compound	space group	system	method	remark	result	measured
Be2Zn2TeSe3	Pm	+1% biaxial strain in the (100) plane	r2SCAN+SOC	-	theoretical band-gap energy 1.84 eV	-
Cd3 Mg2 Se6 Zn1	#21	-	DFT (r2SCAN)	-	density 4.761 g cm⁻³; mean nearest-neighbor separation 2.551 Å; cell length a 5.994 Å; b lattice parameter 17.99 Å; cell length c 5.986 Å; average distance from the Se site to its 4 nearest neighbors 2.596 Å	-
Ag1 Cd1 Cu1 Sc1	#216	with the lattice vectors of ScAgCuIn	BEEF-vdW	-	theoretical band-gap energy 0.00 eV	-
Ba1 Ca1 Mo4 O8	#38	under uniaxial strain of +3.6% in the [001] direction, other dimensions fixed	PET-OMat-S (machine-learned potential)	doubtful: it relaxed to a cell whose proportions differ from the given one's by over 8%; without LO-TO splitting	maximum zone-center phonon frequency (no LO-TO splitting) 557 cm-1	-
Ag1 Au1 Cu1 Sb1 Te4	#16	-	HISS	-	theoretical band-gap energy 0.00 eV	-
O6 Sr2 Ti1 Zr1	#12	-1.6% biaxial strain parallel to (001)	DFT (r2SCAN)	-	wavenumber of the lowest-lying optical phonon at the Brillouin zone centre (negative if imaginary) 75.30 cm-1; one-third of the trace of the high-frequency dielectric tensor 4.839; directionally averaged long-wavelength refractive index 2.200	-
Ag2Si	Immm	-	DFT (r2SCAN)	-	density 8.137 g cm⁻³; mean nearest-neighbor separation 2.769 Å; cell length a 2.961 Å; b lattice parameter 4.045 Å; cell length c 8.307 Å; average distance from the Ag site to its 12 nearest neighbors 2.864 Å	-
Ag2 Al2 S1 Se2 Te1	#1	external pressure of 4 GPa	CAM-B3LYP	-	theoretical smallest valence-to-conduction band gap at the same k-point 5.141 eV	-
Al3 Rh1 Ru3 Ta1	#38	-	MACE-MPA-0 (machine-learned potential)	-	bulk modulus B 242 GPa	-
Al9 Ni1 Ti2	#2	-	PET-OMat-S (machine-learned potential)	-	Hill-averaged shear modulus G_H 46.02 GPa; Young's modulus E in the Hill approximation 119.0 GPa; max. Γ phonon freq. (computed cell) 390.9 cm-1; Poisson's ratio ν_H in the Hill approximation 0.293; longitudinal sound speed in the polycrystalline material 6.688 km s⁻¹; transverse acoustic velocity v_T in polycrystalline form 3.618 km s⁻¹	-
Cl6 Cs1 Hg1 In1	#149	-	MS-B86bl	-	theoretical band-gap energy 3.05 eV	-
Pb4 S1 Se2 Te1	#65	-	DFT (r2SCAN)	doubtful: the cell and its end members may not have kept one structure	ΔE_mix vs. Cmmm Pb4Se3Te and Cmmm Pb4S3Te -7.612 meV/atom	-
Al1 Ga2 P1 Te3	#8	-	hybrid DFT (HSE06)	doubtful	electron effective mass m* 0.28 m0	-
Cd1 Hg1 Se2 Te2 Zn2	#3	-	hybrid DFT (HSE06)	-	theoretical band-gap energy 1.10 eV	-
Pb3 S2 Se4 Sn3	#164	under uniaxial strain of +2.25% in the [1-100] direction	SG4	-	wavenumber of the lowest-lying optical phonon at the Brillouin zone centre (negative if imaginary) 31.67 cm-1	-
In3 Mg2	#166	-	AM05	doubtful	electronic density of states near the Fermi level (within about 0.2 eV) 0.375 states/eV per atom	-
ScPdGa	P-6m2	-	DFT (r2SCAN)	-	electronic density of states near the Fermi level (within about 0.2 eV) 0.534 states/eV per atom; avg. Fermi velocity v_F 4.794 10⁵ m/s; intraband plasma frequency ω_p (isotropic average) 4.697 eV; intraband plasma frequency ω_p (E ∥ ab) 4.300 eV; unscreened plasma frequency along c 5.404 eV; ρ × λ (directional average) 12.49 10⁻¹⁶ Ω m²	-
Sc6TeSe12	R-3	-	DFT (r2SCAN)	-	formation enthalpy -1.40 eV atom⁻¹	-
Pd1 Pt1 S8 Sn2	#2	+3.6% biaxial strain parallel to (100)	PET-MAD-S 1.6+D3(BJ) (machine-learned potential)	-	E(ε) − E(0) 29.47 meV/atom; average of the two in-plane principal stresses (tension taken as positive) 6.075 GPa	-
As1 Cs2 F6 Rb1	#225	under uniaxial strain of -0.8% in the [110] direction	DD-RSH-CAM	-	theoretical band-gap energy 8.39 eV	-
Hg4 Mg1 Se4 Te2 Zn1	#8	-	DFT (r2SCAN)	-	max. Γ phonon freq. (computed cell) 261.6 cm-1; ΔE_mix vs. P31m MgZn5Se4Te2 and P31m MgHg5Se4Te2 -2.313 meV/atom	-
As4 Cd2 Ge1 Si1	#82	external pressure of 6 GPa	hybrid DFT (HSE06)	-	cell volume per atom 22.8 Å³/atom	-
CoNiAgIr	Pmm2	-	DFT (r2SCAN)	-	longest Ni–X distance (X = first-shell neighbor) 3.044 Å	-
V6Mo	R-3	-	BEEF-vdW	-	cell volume per atom 13.8 Å³/atom	-
I2 O2 Pb2 Sr1	#12	+2% biaxial strain parallel to (001)	hybrid DFT (HSE06)	-	theoretical band-gap energy 3.30 eV	-
Au2 S1 Te2	#12	-	hybrid DFT (HSE06)	-	cell volume per atom 29.9 Å³/atom	-
H1 Ir1 S2	#160	-	TASK	-	electron effective mass m* 0.60 m0	-
Ag2ZnGeTe4	I-4	+3.6% shear strain between [100] and [001]	DFT (r2SCAN)	-	mean nearest-neighbor separation 2.664 Å; shortest bond length from Zn to its first coordination sphere 2.634 Å; longest Zn–X distance (X = first-shell neighbor) 2.659 Å	-
Cl1 Fe1 O6 Rb1	#149	-	PBEsol+U+SOC	doubtful: the run may have ended in a false, metastable or unconverged electronic or spin state	highest spin magnetic moment among all atomic sites 2.218 μB; highest atom-resolved orbital moment m_L in absolute value 0.660 μB	-
MnFeB2	Amm2	+4.5% biaxial strain in the (001) plane	PBEsol+SOC	-	net magnetic moment μ 0.91 Bohr magnetons per atom	unstrained MnFeB2 (alloy, Pnma): saturation moment per atom = 0.6816 μB (magnetometry)
C1 Ga1 Zr3	#221	-	HSE03	-	Poisson's ratio ν_H in the Hill approximation 0.257; longitudinal sound speed in the polycrystalline material 6.305 km s⁻¹; transverse acoustic velocity v_T in polycrystalline form 3.607 km s⁻¹; elastic-constant Debye temperature T_D 454.7 K	-
Al1 B2 P3	#156	external pressure of 7.5 GPa	DFT-PBEsol	-	volumetric strain -5.829 %	-